- monoclinic C2 Hf4 N3 Ti1 (Cm), Zr_{Hf} (site 2 of 4), 1-in-12 replacement: r²SCAN a-axis length 5.563 Å, cell parameter along the b axis 3.213 Å, lattice constant c 13.13 Å, average bond length at the dopant site (6 nearest neighbors) 2.327 Å, volume change per atom 0.339 %
- A15 Mo3Ga: PBE a-axis length 4.959 Å [observed: a = 4.939 Å (65 K, diffraction)]
- Cu2GaAlSe4 (I-4), Sb substituting for Se, 1 in 16: LDA a-axis length 5.509 Å, lattice constant c 11.08 Å, average bond length at the dopant site (4 nearest neighbors) 2.512 Å, volume change per atom 1.456 %
- tetragonal Au1 Na2 (I4/mcm): LDA a-axis length 7.111 Å, lattice constant c 5.484 Å, ρ 5.819 g/cm3, average nearest-neighbor distance ⟨d_NN⟩ 2.893 Å, shortest nearest-neighbor distance 2.742 Å [observed: a = 7.41 Å (tI12)]
- rhombohedral C2 Li1 Mo1 (R-3m): r²SCAN a-axis length 3.089 Å, lattice constant c 15.34 Å
- calcite-type scandium borate, N_{O}, doped with 16.7% nitrogen: PBE a-axis length 4.811 Å, lattice constant c 15.62 Å, mean dopant–nearest-neighbour distance 1.445 Å, volume change per atom 2.375 %
- HfZrSi2O8 (I-4m2): PBEsol a-axis length 6.590 Å, lattice constant c 5.973 Å
- rhombohedral Al2 As1 P1 (R3m), Ge_{As}, biaxially strained by -1.2% in the (0001) plane ({111} in cubic notation), 25% replaced by germanium: PBEsol a-axis length 3.894 Å, lattice constant c 19.69 Å, average bond length at the dopant site (4 nearest neighbors) 2.438 Å, volume change per atom 1.349 %
- monoclinic Ge3 N8 Si3 (Cc), C_{N} (site 5 of 8), 1-in-16 replacement: PBEsol a-axis length 8.006 Å, cell parameter along the b axis 13.87 Å, lattice constant c 5.827 Å, average bond length at the dopant site (3 nearest neighbors) 1.855 Å, volume change per atom 1.067 %
- orthorhombic Fe1 Mn1 Ni1 Pd1 (Pmm2): PBEsol a-axis length 2.670 Å, cell parameter along the b axis 3.544 Å, lattice constant c 5.299 Å, ρ 9.139 g/cm3, average nearest-neighbor distance ⟨d_NN⟩ 2.534 Å, shortest nearest-neighbor distance 2.495 Å
- hexagonal GST-147 (P-3m1), P_{Te} (site 3 of 4), 1-in-21 replacement: rev-vdW-DF2 a-axis length 4.269 Å, lattice constant c 23.44 Å, average bond length at the dopant site (6 nearest neighbors) 2.818 Å, volume change per atom -2.032 %
- rhombohedral Al2 As3 In2 P1 (R3m), Ge_{Al} (site 2 of 2), 1-in-8 replacement: LDA a-axis length 4.098 Å, lattice constant c 40.03 Å, average bond length at the dopant site (4 nearest neighbors) 2.517 Å, volume change per atom 0.752 %